MgZr2Mo (P4/mmm) | DFT (LDA) (remark: doubtful: it includes the strain energy of another functional's geometry) | formation energy 0.00 eV per atom
Al4Ge4Te3S (Pm) | rev-vdW-DF2 | formation energy -0.36 eV per atom
Na2RbAsF6 (Fm-3m) | DFT (r2SCAN) | formation energy -2.38 eV per atom
Ag2SbOF5 (Imm2) | AM05 | formation energy -1.41 eV per atom
PtSn (Pm-3m) | MS0 | formation energy -0.21 eV per atom; vs measured: PtSn (P63/mmc): formation enthalpy = -117.2 kJ/mol (298 K, direct calorimetry)
Ag5Se2Cl (C2/m) | rSCAN (remark: doubtful: it includes the strain energy of another functional's geometry) | formation energy -0.20 eV per atom
CsVF6 (F-43m) | hybrid DFT (HSE06) (remark: doubtful: it includes the strain energy of another functional's geometry) | formation energy -2.94 eV per atom
CoSnF6 (R-3) | hybrid DFT (HSE06) (remark: doubtful: it includes the strain energy of another functional's geometry) | formation energy -2.60 eV per atom
Ca2Ag2CuNi7 (Pm) | DFT (r2SCAN) | formation energy -0.01 eV per atom
SrAg2Ga3 (P6/mmm) | DFT (r2SCAN) | formation energy -0.29 eV per atom
CdTiP2O8 (C2/m) | MACE-MPA-0 (machine-learned potential) | formation energy -2.46 eV per atom
MgHf2C (R3m) | r²SCAN+rVV10 | formation energy -0.55 eV per atom
Ag3AlF8 (C222) | DFT (r2SCAN) | formation energy -2.08 eV per atom
Hf4Ag3Au5 (I4mm) | DFT (r2SCAN) | formation energy -0.32 eV per atom
Pd2Ni3In3 (P-62m) | rev-vdW-DF2 (remark: doubtful: it includes the strain energy of another functional's geometry) | formation energy -0.14 eV per atom
NiAuIn (Imma) | SevenNet-0 (machine-learned potential) (remark: doubtful: it relaxed to a cell whose proportions differ from the given one's by over 8%) | formation energy -0.13 eV per atom
YAgTeSe (P2/m) | DFT (r2SCAN) | formation energy -1.24 eV per atom
BaFeSO6 (P312) | DFT (PBEsol) | formation energy -1.70 eV per atom
Au3In4Sn (P4mm) | TPSS (remark: doubtful: it includes the strain energy of another functional's geometry) | formation energy -0.09 eV per atom
MgLaAgSi2 (I-4m2) | hybrid DFT (HSE06) | formation energy -0.52 eV per atom
CoAg4Cu3 (Pm) | hybrid DFT (HSE06) (remark: doubtful: it includes the strain energy of another functional's geometry) | formation energy 0.17 eV per atom
ordered MgSn0.5Si0.5N2 (Ama2) | PET-OMat-S (machine-learned potential) | formation energy -0.72 eV per atom
Ta3SiC (Cmcm) | PET-OMAD-S (machine-learned potential) | formation energy -0.70 eV per atom
MgZnSe2 (I-42d) | MS-B86bl | formation energy -0.95 eV per atom
Al3S4 (C2/m) | r²SCAN+D4 | formation energy -1.08 eV per atom
ZnHfO3 (R-3c) | MACE-MPA-0 (machine-learned potential) | formation energy -2.80 eV per atom
Ag3NbS3Te (R3m) | hybrid DFT (HSE06) | formation energy -0.54 eV per atom
WMo2NbSe8 (P3m1) | vdW-DF2 | formation energy -0.58 eV per atom
CaMnO2 (P4/mmm) | r²SCAN-L (remark: not the ground state) | formation energy -2.44 eV per atom
Hg3Pb4S3Se4 (R3m) | DFT (r2SCAN) (remark: doubtful: it includes the strain energy of another functional's geometry) | formation energy -0.39 eV per atom
Ca2IrAlO6 (C2/m) | DFT (r2SCAN) | formation energy -2.49 eV per atom
Mg2PbZnS4 (P3m1) | DFT (PBEsol) | formation energy -0.94 eV per atom